Computed values

CdMnTe2 (Pmmm), +3.6% shear, axes [010] and [100]; PBEsol; largest spin moment on one atom 3.992 μB; energy relative to the unstrained cell 4.244 meV/atom; shear stress 1.524 GPa
AlAuCuLi (F-43m); PET-OMat-S (machine-learned potential); volume 14.1 Å³ per atom
ordered Zn0.5Cd0.5SnO3 (Cm), -0.75% [001] uniaxial strain; SevenNet-l3i5 (machine-learned potential); volume 13.9 Å³ per atom
CoF12K4Zn3 (Cmmm); r²SCAN; net magnetic moment 0.15 μB per atom
ordered Zr0.5Ti0.5O2 (I-4m2); PET-OMAD-S (machine-learned potential); volume 12.7 Å³ per atom
GaAlN2 (P3m1), -1.5% biaxial strain in the (0001) plane; PBE; volume 11.0 Å³ per atom
GeSi3O8 (P3); r²SCAN; mean electron effective mass 0.61 electron masses
Sn (P6_3/mmc); r²SCAN; volume 35.3 Å³ per atom [experimental value: Sn (I41/amd): volume = 27.05 Å³/atom (diffraction)]